First-principles data

MnCo2Ge [Fm-3m] | PBEsol | lattice constant a: 5.653 Å | density: 9.023 g/cm³ | mean distance to the nearest neighbour: 2.448 Å | shortest distance from Co to its first shell of neighbours: 2.448 Å | longest distance from Co to its first shell of neighbours: 2.448 Å; vs expt.: a = 5.743 Å (Heusler)
orthorhombic Ni5Zn [Cmmm] | PBEsol | lattice constant a: 3.503 Å | lattice constant b: 10.49 Å | lattice constant c: 3.495 Å | density: 9.282 g/cm³ | mean distance to the nearest neighbour: 2.447 Å | shortest distance from Ni to its first shell of neighbours: 2.431 Å
trigonal MgO9Sr3V2 [P-3m1] | PBE+U | lattice constant a: 5.536 Å | lattice constant c: 6.808 Å
monoclinic Al6AsP5 [Cm], uniaxial strain ∥ [001]: +1% | r2SCAN | lattice constant a: 6.748 Å | lattice constant b: 11.64 Å | lattice constant c: 6.809 Å | density: 2.586 g/cm³ | mean distance to the nearest neighbour: 2.378 Å | shortest distance from As to its first shell of neighbours: 2.435 Å
Ba4Sr3MgGe4 [Pm], +1.5% biaxial strain in the (001) plane | HSE06 | lattice constant a: 8.644 Å | lattice constant b: 5.202 Å | lattice constant c: 9.404 Å | density: 4.427 g/cm³ | mean distance to the nearest neighbour: 3.223 Å | shortest distance from Ge to its first shell of neighbours: 2.931 Å
orthorhombic Mo6NbTa5 [Immm] | r2SCAN | lattice constant a: 4.559 Å | lattice constant b: 6.441 Å | lattice constant c: 13.64 Å | density: 13.05 g/cm³ | mean distance to the nearest neighbour: 2.783 Å | shortest distance from Mo to its first shell of neighbours: 2.781 Å
C20H16Br2 [P-1], at 3 GPa | HSE06+D3 | lattice constant a: 3.993 Å | lattice constant b: 7.210 Å | lattice constant c: 12.15 Å | density: 2.022 g/cm³ | mean distance to the nearest neighbour: 1.176 Å | shortest distance from H to its first shell of neighbours: 1.079 Å
orthorhombic Ag3Au2 [Immm] | r2SCAN | lattice constant a: 2.880 Å | lattice constant b: 4.147 Å | lattice constant c: 14.56 Å | density: 13.70 g/cm³ | mean distance to the nearest neighbour: 2.880 Å | shortest distance from Ag to its first shell of neighbours: 2.880 Å
Ag2HgSiSe2Te2 [Fmm2] | r2SCAN | lattice constant a: 8.653 Å | lattice constant b: 8.779 Å | lattice constant c: 12.14 Å | density: 6.178 g/cm³ | mean distance to the nearest neighbour: 2.501 Å
tetragonal BaMnP2V [I-4m2], (001) biaxial strain, ε = -2.25% | PBEsol | lattice constant a: 3.691 Å | lattice constant c: 13.35 Å | density: 5.573 g/cm³ | mean distance to the nearest neighbour: 2.510 Å | shortest distance from Ba to its first shell of neighbours: 3.240 Å | longest distance from Ba to its first shell of neighbours: 3.240 Å
trigonal Ge2Nb3Ru3Si [P31m] | PBEsol | lattice constant a: 6.458 Å | lattice constant c: 3.712 Å | density: 9.355 g/cm³ | mean distance to the nearest neighbour: 2.526 Å
Nb2Pt [I4/mcm] | r2SCAN | lattice constant a: 6.389 Å | lattice constant c: 5.205 Å | density: 11.91 g/cm³ | mean distance to the nearest neighbour: 2.701 Å
TaWMo4CuIr [Pmm2] | r2SCAN | lattice constant a: 4.930 Å | lattice constant b: 4.952 Å | lattice constant c: 5.026 Å | density: 13.59 g/cm³ | mean distance to the nearest neighbour: 2.541 Å | shortest distance from Cu to its first shell of neighbours: 2.758 Å
Hf2Zr2N3 [R3m] | r2SCAN | lattice constant a: 3.207 Å | lattice constant c: 31.84 Å | density: 10.22 g/cm³ | mean distance to the nearest neighbour: 2.259 Å | shortest distance from N to its first shell of neighbours: 2.220 Å | longest distance from N to its first shell of neighbours: 2.300 Å
cubic PbTiO3 [Pm-3m] | r2SCAN | lattice constant a: 3.940 Å | density: 8.231 g/cm³ | mean distance to the nearest neighbour: 2.133 Å; vs expt.: a = 3.96 Å (cubic perovskite); PbTiO3 (P4mm): density 7.9 g/cm³ (single crystal)
tetragonal Cr2Ge2Np [I4/mmm] | PBEsol | lattice constant a: 3.886 Å | lattice constant c: 10.92 Å | density: 9.797 g/cm³ | mean distance to the nearest neighbour: 2.559 Å; vs expt.: a = 3.909 Å (ThCr2Si2 type)
rhombohedral In6S2Se3 [R-3m] | r2SCAN | lattice constant a: 4.013 Å | lattice constant c: 61.15 Å | density: 5.782 g/cm³ | mean distance to the nearest neighbour: 2.805 Å
orthorhombic BO2SeY [Cmc21], uniaxial strain ∥ [010]: +1.2% | HSE06 | lattice constant a: 5.611 Å | lattice constant b: 16.77 Å | lattice constant c: 4.164 Å | density: 3.573 g/cm³ | mean distance to the nearest neighbour: 1.825 Å | shortest distance from O to its first shell of neighbours: 1.322 Å; vs expt.: BO2SeY (Cmc21): a = 5.662, b = 16.586 Å (on the paper's own axes)
orthorhombic C4Cr2MoTa [Pmm2], uniaxial strain ∥ [010]: +1.5% | r2SCAN | lattice constant a: 2.852 Å | lattice constant b: 5.529 Å | lattice constant c: 4.945 Å | density: 9.136 g/cm³ | mean distance to the nearest neighbour: 2.098 Å | shortest distance from Ta to its first shell of neighbours: 2.226 Å
tetragonal CdHgOTe [P-4], (001) biaxial strain, ε = +0.75% | r2SCAN | lattice constant a: 5.885 Å | lattice constant c: 11.39 Å | density: 7.688 g/cm³ | mean distance to the nearest neighbour: 2.393 Å | shortest distance from Cd to its first shell of neighbours: 2.204 Å | longest distance from Cd to its first shell of neighbours: 2.231 Å
rhombohedral O6ScY3 [R3], uniaxial strain ∥ [0001]: -1.6% | HSE06 | lattice constant a: 5.678 Å | lattice constant c: 14.57 Å | density: 4.994 g/cm³ | mean distance to the nearest neighbour: 2.159 Å | shortest distance from Sc to its first shell of neighbours: 2.098 Å | longest distance from Sc to its first shell of neighbours: 2.181 Å
D019 Fe3Ga | PBEsol | lattice constant a: 5.094 Å | lattice constant c: 4.113 Å | density: 8.526 g/cm³ | mean distance to the nearest neighbour: 2.469 Å | shortest distance from Ga to its first shell of neighbours: 2.548 Å | longest distance from Ga to its first shell of neighbours: 2.563 Å
SnGeSSe [P2/m] | r2SCAN | lattice constant a: 6.989 Å | lattice constant b: 4.035 Å | lattice constant c: 7.019 Å | density: 5.377 g/cm³ | mean distance to the nearest neighbour: 2.824 Å | β of the conventional cell: 109.3 °
TiFe6Ge4Si2 [P6/mmm] | PBEsol (remark: doubtful) | lattice constant a: 4.879 Å | lattice constant c: 7.793 Å | density: 7.540 g/cm³ | mean distance to the nearest neighbour: 2.418 Å | shortest distance from Si to its first shell of neighbours: 2.353 Å | longest distance from Si to its first shell of neighbours: 2.353 Å
C2Cl4N3P [Cmcm], at 1 GPa | HSE06+D3 | lattice constant a: 6.974 Å | lattice constant b: 12.70 Å | lattice constant c: 8.496 Å | density: 2.108 g/cm³ | mean distance to the nearest neighbour: 1.550 Å | shortest distance from N to its first shell of neighbours: 1.303 Å
triclinic C11H7AuIN [P-1] | r2SCAN+D3(BJ) | lattice constant a: 4.653 Å | lattice constant b: 9.684 Å | lattice constant c: 12.23 Å | density: 2.963 g/cm³ | mean distance to the nearest neighbour: 1.246 Å | shortest distance from H to its first shell of neighbours: 1.082 Å; vs expt.: a = 4.74, b = 9.804, c = 12.383 Å (single crystal, 296 K, single-crystal X-ray diffraction, on the paper's own axes)
Bi5SbS4Te5 [P3m1] | r2SCAN+D3(BJ) | lattice constant a: 4.211 Å | lattice constant c: 29.70 Å | density: 7.037 g/cm³ | mean distance to the nearest neighbour: 2.928 Å
C8H10 [P21/c], at 3 GPa | HSE06+D3 | lattice constant a: 5.173 Å | lattice constant b: 13.53 Å | lattice constant c: 8.404 Å | density: 1.340 g/cm³ | mean distance to the nearest neighbour: 1.101 Å | shortest distance from H to its first shell of neighbours: 1.078 Å; vs expt.: C8H10 (P21/c): a = 5.614, b = 14.97 Å (160 K, X-ray diffraction, on the paper's own axes)
monoclinic CrInO2 [C2/m] | r2SCAN | lattice constant a: 5.150 Å | lattice constant b: 3.003 Å | lattice constant c: 6.756 Å | density: 6.528 g/cm³ | mean distance to the nearest neighbour: 2.065 Å | β of the conventional cell: 104.5 °
hexagonal MnSn2Zr6 [P-62m], pressure: 6 GPa | r2SCAN | lattice constant a: 7.882 Å | lattice constant c: 3.424 Å | density: 7.570 g/cm³ | mean distance to the nearest neighbour: 2.794 Å | shortest distance from Zr to its first shell of neighbours: 2.570 Å | longest distance from Zr to its first shell of neighbours: 3.424 Å
trigonal Cs2NiO6Te [P-3m1], pressure: 16 GPa | HSE06 | lattice constant a: 5.794 Å | lattice constant c: 4.891 Å | density: 6.401 g/cm³ | mean distance to the nearest neighbour: 2.077 Å | shortest distance from Ni to its first shell of neighbours: 1.864 Å | longest distance from Ni to its first shell of neighbours: 1.864 Å
BaMoF6 [R-3] | PBEsol | lattice constant a: 6.364 Å | lattice constant c: 15.63 Å | density: 3.155 g/cm³ | mean distance to the nearest neighbour: 2.032 Å | shortest distance from F to its first shell of neighbours: 1.957 Å | longest distance from F to its first shell of neighbours: 1.957 Å